formula	symmetry	functional	result	experiment
orthorhombic Cs$_{2}$Sb	#62	r²SCANh	lattice constant a 16.383 Å; lattice constant b 6.449 Å; lattice constant c 11.213 Å	a = 15.985, b = 6.319, c = 10.995 Å (diffraction, on the paper's own axes)
triclinic potassium tetraborate	#2	HSE06	lattice constant a 6.509 Å; lattice constant b 9.702 Å; lattice constant c 10.440 Å; cell angle α 89.14 degrees; cell angle β 77.38 degrees; cell angle γ 78.95 degrees	-